Simulation summary

When cubic Li3NbO4 in I-43m, #217 is calculated with HSE06 hybrid DFT, the calculated minimum direct energy gap is 5.52 eV. When monoclinic VO2F·H2O in Cm, #8 is calculated with r2SCAN meta-GGA, the high-frequency dielectric constant ε∞ (r2SCAN) is 3.27. We ran r²SCAN+rVV10 on tetragonal Pt3ZnAl5 in I-4m2, #119 and found that its magnetization M is 0.00 Bohr magnetons per atom. When monoclinic Bi(TeO3)F in P21/c, #14 is calculated with r²SCAN+D4, the density ρ is 7.35 g cm⁻³ and the energy above the convex hull of competing phases is 31 meV/atom. We ran optB86b-vdW on monoclinic NbSe2Cl2 in C2/m, #12 and found that its volume is 23.3 A^3/atom. Experiment gives NbSe2Cl2 (P-1) a volume of 23.68 Å³/atom (diffraction). We ran rev-vdW-DF2 on CaBiBr2 in R-3m and found that its formation energy is -1.54 eV per atom. When tetragonal Mo5Re3 in P42/nnm, #134 is calculated with r2SCAN meta-GGA, the formation energy is 0.01 eV per atom. We ran r2SCAN meta-GGA on orthorhombic ZrRhSi in Pnma, #62 and found that its average 700–1350 nm optical absorption per particle volume for a small spherical nanoparticle in water is 4.1 μm² per μm³ and its average 400–700 nm optical absorption per particle volume for a small spherical nanoparticle in water is 12.6 μm² per μm³. We ran HSE06 hybrid DFT on tetragonal Li3NbS4 in I-42m, #121 and found that its calculated band gap is 3.39 eV. We ran r2SCAN meta-GGA on cubic GdIrH6 in F-43m, #216 and found that its volume is 10.3 A^3/atom. We ran r2SCAN meta-GGA on YNiC in I41md and found that its volume is 13.3 A^3/atom. When hexagonal LiH in P63/mmc, #194 is calculated with r²SCAN+rVV10, the formation energy is -0.45 eV per atom. In the lab, LiH (Fm-3m) shows a formation enthalpy of -90.54 kJ/mol, or -0.4692 eV/atom (powder, 298.15 K, National Bureau of Standards evaluation of thermochemical measurements). We ran HSE06 hybrid DFT on rhombohedral Al3O3N in R-3m, #166 and found that its calculated band gap is 5.86 eV. We ran HSE06 hybrid DFT on Na2Te in Fm-3m and found that its calculated minimum direct energy gap is 2.88 eV. We ran GGA-PBEsol on tetragonal SrRh2Sb2 in I4/mmm, #139 and found that its calculated band gap is 0.00 eV. We ran HSE06 hybrid DFT on monoclinic Cs2Zr2O5 in C2/m, #12 and found that its calculated band gap is 5.59 eV. We ran r²SCAN+rVV10, from the Fermi surface on KCo2Se2Br2 in Immm and found that its average Drude plasma frequency is 2.36 eV. We ran the Bethe-Salpeter equation (on r²SCAN's bands) on orthorhombic KVMoO6 in Pnma, #62 and found that its Bethe-Salpeter binding energy Eb of the first singlet exciton is 2.054 eV, its energy of the first non-dark singlet exciton relative to the lowest singlet is 571 meV and its exciton singlet–triplet splitting is 194.5 meV. We ran r2SCAN meta-GGA on tetragonal TaVAl6 in P4/mmm, #123 and found that its spin polarization of the current (negative for minority spin) is 0.0 %, its ωp,min over all directions is 1.43 eV, its largest plasma energy ħω_p along any direction is 1.54 eV, its electron mean free path–resistivity product λρ_0 is 77.4 10⁻¹⁶ Ω m², its (ρλ)_min (best transport axis) is 61.2 10⁻¹⁶ Ω m² and its ρλ figure of merit along the least favorable axis is 89.2 10⁻¹⁶ Ω m². When rhombohedral CsSnF3 in R3m, #160 is calculated with r²SCAN+rVV10, the calculated band gap is 3.49 eV. We ran DD-RSH-CAM with spin-orbit coupling on cubic Cs2CuScI6 in Fm-3m, #225 and found that its calculated bandgap difference (lowest direct − fundamental, DD-RSH-CAM) is 0.07 eV. We ran r²SCAN, of the electrons alone, at long wavelengths on cubic CsMgF3 in Pm-3m, #221 and found that its index of refraction is 1.540 and its refractive index anisotropy (Δn) is 0.000. We ran r2SCAN meta-GGA on cubic Ho2TcIn in Fm-3m, #225 (remark: 4f moments left out) and found that its magnetization M is 0.00 Bohr magnetons per atom. When orthorhombic Sr2ZnAs2 in Pmmn, #59 is calculated with HSE06 hybrid DFT, the formation energy is -1.07 eV per atom. When δ-TiH2 is calculated with r2SCAN meta-GGA, the formation energy is -0.54 eV per atom. In experiments on it, the formation enthalpy is -144 kJ/mol (cubic, 298 K). We ran r²SCAN, for one domain at 0 K on orthorhombic ordered Na0.5Li0.5Br in Pmn21, #31 and found that its unsigned longitudinal piezoelectric modulus d in the c direction is 40.1 pC/N. When orthorhombic Y2B3H in Cmcm, #63 is calculated with r2SCAN meta-GGA, the volume is 12.2 A^3/atom. When cubic RhPdBe2 in Fm-3m, #225 is calculated with PBEsol with the coupling to phonons, the linear specific heat coefficient is 2.57 mJ/(mol K²). We ran r2SCAN meta-GGA on Ti2TaGe2 in Pmc21 and found that its volume is 16.1 A^3/atom. When orthorhombic Li2PtO2 in Immm, #71 (temperature: 300, grain: 20) is calculated with r2SCAN meta-GGA, the largest principal value of the r2SCAN BTE lattice thermal conductivity tensor at 300 K is 25.94 W m-1 K-1, the lattice thermal conductivity along the least conductive direction at 300 K (BTE, r2SCAN) is 7.11 W m-1 K-1, the ratio of maximum to minimum directional lattice thermal conductivity at 300 K from the Boltzmann transport equation with the r2SCAN functional is 3.65, the directionally averaged lattice thermal conductivity κl at 300 K for a monoisotopic composition (Peierls–Boltzmann equation, r2SCAN) is 14.23 W m-1 K-1, the mean relative phonon linewidth at 300 K (BTE, r2SCAN) is 3.7 % and the phonon mean-free-path at a normalised accumulated thermal conductivity of 0.5 at 300 K (Peierls–Boltzmann equation, r²SCAN) is 28.7 nm. When Ba2HgWO6 in I-42m is calculated with HSE06 hybrid DFT, the magnetization M is 0.00 Bohr magnetons per atom. We ran GGA-PBE on tetragonal ZrSiTe in P4/nmm, #129 and found that its calculated band gap is 0.00 eV.